crystal  space group  expt.  functional  result
CsPrCdTe₃  Cmcm, #63  volume 38.59 Å³/atom (293 K, diffraction)  HSE06  cell volume per atom 40.6 Å3/atom
Pd₄SnSb₃  Imm2, #44  -  the bands' velocities (r2SCAN, with PBEsol's spin-orbit correction)  plasma energy ħω_p calculated with r2SCAN, including any SOC shift 5.71 eV
GdTaO4  P2/c  -  HSE06  theoretical minimum direct band gap 6.08 eV; theoretical band gap with SOC 5.63 eV
B2 YCd  Pm-3m  -  anisotropic Eliashberg theory in PBEsol  anisotropic Eliashberg Tc 0.4 K